Calculated properties

## PdSrAs (space group P-6m2)
LAK results
ΔHf: -1.00 eV atom⁻¹

## PbTi4C2Se (space group P-6m2)
optB86b-vdW results
remark: doubtful: it includes the strain energy of another functional's geometry
ΔHf: -0.92 eV atom⁻¹

## CuAuNiSn2 (space group P3m1)
MACE-MPA-0 (machine-learned potential) results
ΔHf: -0.09 eV atom⁻¹

## Pt6MnTa (space group P4/mmm)
PBEsol results
ΔHf: -0.57 eV atom⁻¹

## PdPt2NiSi4 (space group Pm)
PET-OMat-S (machine-learned potential) results
ΔHf: -0.57 eV atom⁻¹

## W2Hf3C2N3 (space group R3m)
r2SCAN results
remark: doubtful: it includes the strain energy of another functional's geometry
ΔHf: -0.97 eV atom⁻¹

## Cs2SiAsP (space group Ima2)
PBEsol+D3 results
remark: doubtful: it includes the strain energy of another functional's geometry
ΔHf: -0.63 eV atom⁻¹

## HfPbSe3 (space group Amm2)
PBEsol results
ΔHf: -0.80 eV atom⁻¹

## Sc2Co3Si (space group P63/mmc)
PET-OMat-S (machine-learned potential) results
ΔHf: -0.60 eV atom⁻¹

## GaCoRhHf (space group F-43m)
PBEsol results
ΔHf: -0.67 eV atom⁻¹

## K2NaLiPbO4 (space group Cm)
MACE-MPA-0 (machine-learned potential) results
ΔHf: -1.41 eV atom⁻¹

## Al4NP2Sb (space group Pm)
PET-MAD-S 1.6 (machine-learned potential) results
ΔHf: -0.48 eV atom⁻¹

## VHfSi (space group P4/nmm)
RPA@r2SCAN results
ΔHf: -0.70 eV atom⁻¹

## Ge4Sb2S7 (space group R-3m)
rev-vdW-DF2 results
ΔHf: -0.35 eV atom⁻¹

## ordered Sn2BTe0.5Se0.5 (space group P-6m2)
PBEsol results
ΔHf: 0.27 eV atom⁻¹

## CoLaBa2O6 (space group Fm-3m)
r2SCAN results
ΔHf: -2.50 eV atom⁻¹

## Cu3LiNa2Ge6 (space group R32)
PET-OMat-S (machine-learned potential) results
ΔHf: 0.11 eV atom⁻¹

## CoInS2 (space group R-3m)
mBEEF results
ΔHf: -0.42 eV atom⁻¹

## Rb2Ge2PAs (space group P3m1)
PBEsol results
ΔHf: -0.27 eV atom⁻¹

## D022 VPt3 (space group I4/mmm)
LDA results
ΔHf: -0.48 eV atom⁻¹
expt.: formation enthalpy -110 kJ/mol (direct synthesis calorimetry at 1473 K)

## Nb2ZrSi2C5 (space group P3m1), P3m1 order with 10% unlike pairs
r2SCAN results
ΔHf: -0.11 eV atom⁻¹

## Cd3Be2Se4Te (space group Imm2)
mBEEF results
remark: doubtful: it includes the strain energy of another functional's geometry
ΔHf: -0.62 eV atom⁻¹

## W4TaZrTi2Si4 (space group Amm2)
optB86b-vdW results
remark: doubtful: it includes the strain energy of another functional's geometry
ΔHf: -0.43 eV atom⁻¹

## Mn3Hg2Se4Te (space group Imm2)
MACE-MPA-0 (machine-learned potential) results
ΔHf: -0.30 eV atom⁻¹

## NiOsY2Ge4 (space group Amm2)
r2SCAN results
ΔHf: -0.60 eV atom⁻¹

## IrRhCo8 (space group P3m1)
PBEsol results
ΔHf: 0.07 eV atom⁻¹

## AuZrMg (space group P4/nmm)
rev-vdW-DF2 results
ΔHf: -0.47 eV atom⁻¹

## Hg7S2Te5 (space group R3m)
BEEF-vdW results
ΔHf: -0.02 eV atom⁻¹

## GaAlCu5Ca (space group Cmcm)
PBEsol results
ΔHf: -0.05 eV atom⁻¹

## AuYSrSe3 (space group Cmcm)
PET-OMAD-S (machine-learned potential) results
ΔHf: -1.49 eV atom⁻¹

## PbZn4S3Te2 (space group I4/mmm)
HSE06 results
remark: doubtful: it includes the strain energy of another functional's geometry
ΔHf: -0.36 eV atom⁻¹

## Ni5Co2Mn5 (space group C2/m)
PBEsol results
remark: doubtful
ΔHf: -0.01 eV atom⁻¹